Ba2CoNi3P8 (P-4m2) by DFT-PBEsol => E_f -0.74 eV atom⁻¹
Nb₂SC MAX phase by DFT-PBEsol => DOS near EF (about ±0.2 eV) 0.417 states/eV per atom
Cu2SO3 (P21/c) by DFT-HSE06 => computed Eg (direct) 3.412 eV, optical transition energy (median) 8.432 eV
Sr2PtI (P21/m) by DFT-PBEsol => E_f -1.16 eV atom⁻¹
CsTiSe2 (C2/c), -3% biaxial strain in the (100) plane, other dimensions held by DFT-HSE06 => computed energy gap 1.80 eV
cubic SnRu₂Zr (Fm3̄m) by WC => DOS near EF (about ±0.2 eV) 0.113 states/eV per atom
Pt5SnP (P4/mmm) by HISS => computed energy gap 0.00 eV
KCNSe (Pbcm) by r2SCAN+rVV10 => computed Eg (direct) 4.054 eV
Nb5Ag2 (I4/mmm), -1.2% biaxial strain in the (110) plane by DFT-PBEsol => DOS near EF (about ±0.2 eV) 0.847 states/eV per atom, strain energy per atom 4.384 meV/atom, mean in-plane stress (negative in compression) -3.196 GPa
Fe6GaGe (P-6m2), -3% biaxial strain in the (0001) plane, other dimensions held by PBEsol+DMFT => largest long-lived d-shell local moment in the paramagnetic state 1.425 Bohr magnetons, largest instantaneous d-electron local moment 2.158 Bohr magnetons, m*/m_band 3.594
Fe2Ni9As (P4/mmm), at 2.5 GPa by DFT-r2SCAN => cell volume per atom 10.9 A^3/atom
MgZn3Hg2S6 (P1) by DFT-HSE06 => computed energy gap 2.36 eV
InGa2TeSe2 (P3m1), at 0.5 GPa by HSE06+D3 => relative volume change -2.743 %
orthorhombic C₅H₃I₂N (Fmm2), -0.75% [100] uniaxial strain by PET-OMat-S+D3(BJ) (machine-learned potential) => cell volume per atom 15.7 A^3/atom; vs experimental value: unstrained C5H3I2N (Fmm2): volume 16.30 Å³/atom (148 K, diffraction)
Pt2NiAl3 (P-4m2) by DFT-r2SCAN => cell volume per atom 16.4 A^3/atom
orthorhombic AgLaPbS₂Se (Cmcm) by GW (G₀W₀@r2SCAN) => computed Eg (direct) 2.238 eV
Fe5Ga (P4/mmm) by DFT (LDA) => DOS near EF (about ±0.2 eV) 0.875 states/eV per atom, spin polarisation in the vicinity of the Fermi level -35.63 %, largest local magnetic moment (spin contribution) 2.482 Bohr magnetons
triclinic RhIr₂S₈ (P1̄) by PET-OMAD-S (machine-learned potential) => E_f -0.47 eV atom⁻¹
Se2O (C2) by HSE06+D3 (remark: doubtful: it relaxed to a cell whose proportions differ from the given one's by over 8%) => cell volume per atom 22.1 A^3/atom
triclinic Sn₂AuCuCa (P1) by SevenNet-0 (machine-learned potential) => compression modulus 56 GPa
LiLa2FeO6 (R-3), -2% biaxial strain in the (11-20) plane by MACE-MPA-0 (machine-learned potential) (remark: not the ground state) => cell volume per atom 11.6 A^3/atom
hexagonal iron diboride (FeB₂) (P6/mmm) by DFT-PBEsol => crystal density 6.077 g/cm3, mean NN distance 1.900 Å, a 3.033 Å, cell parameter along the c axis 2.656 Å, average distance from the Fe site to its 12 nearest neighbors 2.198 Å; vs experimental value: a = 3.045, c = 3.035 Å (diffraction)
monoclinic SrBa₂O₃ (C2/m), C2-ordered by SevenNet-0 (machine-learned potential) => isotropic aggregate VS 2.466 km/s, elastic Debye temperature θD 298.9 K
rhombohedral ZnHg₂BeTe₄ (R3m) by DFT-r2SCAN => cell volume per atom 30.4 A^3/atom